DFT results

r2SCAN run on La3Ni3In8 [C2/m, #12] finished: calculated bandgap = 0.00 eV
r2SCAN run on MgPd2Zn10 [Fmmm, #69] finished: calculated bandgap = 0.00 eV
HSE06 run on Ba2PdGe [Amm2, #38] finished: calculated bandgap = 0.00 eV
HSE06 run on AgBr3 [R-3m] finished: calculated bandgap = 1.09 eV
r2SCAN run on LiSr2RuO6 [P21/c, #14] finished: calculated bandgap = 0.00 eV
HSE06 run on Ge3AsTe6 [P21/m] finished: calculated bandgap = 0.00 eV
HSE06 run on Cu2HgI3Cl [Cm, #8] finished: calculated bandgap = 1.47 eV
HSE06 run on KZnNpO5 [C2/c, #15] finished: calculated bandgap = 2.88 eV
HSE06 run on Bi3MnO6 [Cmc21, #36] finished: calculated bandgap = 1.91 eV
HSE06 run on Li4Bi2O5 [P-1] finished: calculated bandgap = 3.55 eV
r2SCAN run on TlPaF6 [R-3m, #166] finished: calculated bandgap = 3.41 eV
HSE06 run on Ba4CoTi2O10 [Cmce, #64] finished: calculated bandgap = 3.12 eV
HSE06 run on C12H24B2F8Na5NdO21 [R32, #155] (remark: 4f levels left out) finished: calculated bandgap = 6.98 eV
r2SCAN+U+rVV10 run on K3CoCl5 [I4/mcm] finished: calculated bandgap = 3.46 eV
r2SCAN+rVV10 run on NaTlTcBr6 [P-31c, #163] finished: calculated bandgap = 1.33 eV
HSE06 run on LaCoTeO6 [P312] finished: calculated bandgap = 4.49 eV
HSE06 run on Zr4PN3 [P63/mmc, #194] finished: calculated bandgap = 0.00 eV
HSE06 run on Tl3Cr2Cl9 [P63/mmc, #194] finished: calculated bandgap = 3.57 eV
r2SCAN run on Fe4Ir5Zn [P4/mmm] finished: calculated bandgap = 0.00 eV
r2SCAN run on Ca2AlTiSi2O9F [P1] finished: calculated bandgap = 3.87 eV
HSE06 run on Cr4SiSe8 [F-43m] finished: calculated bandgap = 0.76 eV
HSE06 run on KLiPuBr6 [P-31c] finished: calculated bandgap = 2.23 eV
r2SCAN+rVV10 run on Ba2OSe [P4/nmm, #129] finished: calculated bandgap = 2.40 eV
r2SCAN+rVV10 run on Na2LiPuCl6 [R3, #146] finished: calculated bandgap = 1.14 eV
HSE06 run on AgHg2PaBr6 [P-3m1, #164] finished: calculated bandgap = 1.87 eV
HSE06 run on K2Tc3Se6 [C2/c, #15] finished: calculated bandgap = 1.61 eV
HSE06 run on Na6ZnS4 [P63mc, #186] finished: calculated bandgap = 3.24 eV; vs measured: band gap = 3.47 eV (diffuse reflectance)
r2SCAN+rVV10 run on PbBiInCl6 [P-31c, #163] finished: calculated bandgap = 2.42 eV
HSE06 run on Cs2TlSb2Cl9 [P-3m1, #164] finished: calculated bandgap = 2.90 eV
HSE06 run on K3Sr2WO6 [P-1, #2] finished: calculated bandgap = 1.50 eV
HSE06 run on ZrTe4 [P4/mcc, #124] finished: calculated bandgap = 0.00 eV
r2SCAN+rVV10 run on CoNb4Te4 [Pbam, #55] finished: calculated bandgap = 0.00 eV